Computed values

formula, symmetry, case, functional, remark, result, measured
InNbO4, P2/c, +1% uniaxial strain along [010], PBEsol, -, calculated Eg 3.2 eV, -
CdPt6Sc, P4/mmm, on the lattice of ScPt6Zn, HSE06, -, calculated Eg 0.0 eV, -
GaIO6Pb, P312, -, r²SCAN, -, cell parameter a 5.157 angstrom; unit-cell parameter c 5.430 angstrom; theoretical density 6.636 g/cm3; nearest-neighbor distance averaged over all atoms 1.973 angstrom, -
Co3Ir, Imm2, -, r²SCAN, -, calculated Eg 0.0 eV, -
Cs2F6NaSb, Fm-3m, -, r²SCAN, -, atomic volume 19 Å³ per atom, -
InLaPd2, R-3m, -, PBEsol, -, spectral reflectance at 589 nm 46.77 %; n(589 nm) 2.117; Im(ñ) at 589 nm 2.489; n(193 nm) 1.267; Im(ñ) at 193 nm 1.799, -
Mg4Sn3, Immm, at 2 GPa, r²SCAN, "doubtful: the k-mesh, or the interpolation on it, may be too coarse", cell parameter a 3.231 angstrom; lattice constant b 4.285 angstrom; unit-cell parameter c 22.67 angstrom; smallest first-neighbour distance of magnesium 3.047 angstrom; maximum distance from Mg to its first-shell neighbors 3.292 angstrom, -
U2RuGa8, P4/mmm, +2.4% uniaxial strain along [001], r²SCAN, not the ground state; doubtful, atomic volume 19 Å³ per atom, unstrained U2RuGa8 (P4/mmm): volume 18.53 Å³/atom (diffraction)
CuF6Ru, P-31c, on the lattice of RuAgF6, r²SCAN+D3(BJ), -, maximum local spin moment 1.659 μ_B, -
VF4, P21/c, spins alternating (001) planes, LDA, doubtful: it includes the strain energy of another functional's geometry, energy relative to the ferromagnetically initialized configuration -6.31 meV per V atom, -
Cu3Ni2PtRh2, Cm, -, HSEsol, -, calculated Eg 0.0 eV, -
Ba2Cu2ZnO2S2, I4/mmm, -, r²SCAN, -, atomic volume 17 Å³ per atom, -
In4GaAs5, I-4, on the lattice of In4GaP5, PBEsol, -, elastic stiffness constant C33 117.1 GPa; elastic stiffness constant C44 39.71 GPa; polycrystalline Poisson's ratio ν (Hill average) 0.361; polycrystalline longitudinal elastic wave velocity vl 4.607 km s⁻¹; isotropic aggregate VS 2.147 km s⁻¹; Debye temperature from elastic constants 248.7 K, -
AuGaGeSe4, I-4, -, r²SCAN, -, elastic stiffness constant C33 62.58 GPa; elastic stiffness constant C44 26.30 GPa; polycrystalline Poisson's ratio ν (Hill average) 0.278; polycrystalline longitudinal elastic wave velocity vl 3.324 km s⁻¹; isotropic aggregate VS 1.844 km s⁻¹; Debye temperature from elastic constants 209.1 K, -
Ag6Au2Sb, Immm, -, r²SCAN, -, bulk modulus B0 101 GPa, -
Pt2AgCu3Al2, R3m, -, SG4, -, N(E) within ~0.2 eV of EF 0.292 states/eV per atom, -
Ce3NZn, P4/mmm, -, PBEsol, -, elastic stiffness constant C33 81.39 GPa; elastic stiffness constant C44 46.55 GPa; polycrystalline Poisson's ratio ν (Hill average) 0.298; polycrystalline longitudinal elastic wave velocity vl 3.861 km s⁻¹; isotropic aggregate VS 2.073 km s⁻¹; Debye temperature from elastic constants 252.7 K, -
Ga3O2Y6, I4/mmm, -, SevenNet-l3i5 (machine-learned potential), -, elastic stiffness constant C44 14.04 GPa; polycrystalline Poisson's ratio ν (Hill average) 0.350; polycrystalline longitudinal elastic wave velocity vl 4.613 km s⁻¹; isotropic aggregate VS 2.213 km s⁻¹; Debye temperature from elastic constants 260.5 K, -
CsLaSTe, R3m, -3.6% biaxial strain in the (0001) plane, r²SCAN, -, strain energy 20.88 meV/atom; direction-averaged in-plane stress σip (positive for tension) -2.505 GPa, -
paraelectric thiourea (CH4N2S), -, +2.4% uniaxial strain along [001], r²SCAN+D3(BJ), -, atomic volume 11 Å³ per atom, unstrained CH4N2S (Pnma): volume 11.27 Å³/atom (diffraction)
Bi2CoFeO8, Cmmm, +1.5% biaxial strain in the (100) plane, HSE06, -, maximum local spin moment 2.438 μ_B, -
RbTaP2O8, C2/m, -, SCAN, -, "calculated direct gap Eg,dir 4.000 eV", -
Hf5O12Ta, C2/m, -, PBEsol, -, atomic volume 12 Å³ per atom, -
Mo3Nb2Ta4, P-3m1, -, r²SCAN, -, "theoretical density 12.93 g/cm3; nearest-neighbor distance averaged over all atoms 2.736 angstrom; cell parameter a 4.620 angstrom; unit-cell parameter c 8.322 angstrom; ⟨dNN⟩ (Ta site, 8-fold coordination) 2.821 angstrom", -
Hf3O9Pb2Sr, Cmmm, -, HSE06, -, cell parameter a 5.811 angstrom; lattice constant b 17.46 angstrom; unit-cell parameter c 4.108 angstrom; theoretical density 9.416 g/cm3; nearest-neighbor distance averaged over all atoms 2.205 angstrom, -
Cu2LuO2ScSe2, P4mm, -4.5% uniaxial strain along [110], TASK, -, electron effective mass m* 1.08 mₑ, -
Au2CoIn2, P3m1, -, HSE06, -, N(E) within ~0.2 eV of EF 0.253 states/eV per atom; DOS spin polarization near EF -11.15 %; maximum local spin moment 2.038 μ_B, -
F6Rb3Sb, R3, -2% biaxial strain in the (0001) plane, HSE06, -, electron effective mass m* 1.60 mₑ, -
C24H15AsF6O8S8, P-1, -, SevenNet-l3i5+D3(BJ) (machine-learned potential), -, atomic volume 12 Å³ per atom, -
Au2GeS2Se2Sr, P21212, P21212 order with 54% unlike pairs, PBEsol, "doubtful: the cells may differ in a second way, such as a distortion that only some of them made, so their differences needn't come from the stated change", relative energy E_rel (reference: C2 ordering) -2.926 meV/atom, -
Ag2CoI4, P-42m, spins parallel, TM, -, net spin moment 0.4 μB per atom, -
Bi3SbSe2Te4, Pm, +1% biaxial strain in the (010) plane, evGW0@r²SCAN, -, calculated Eg 0.6 eV, -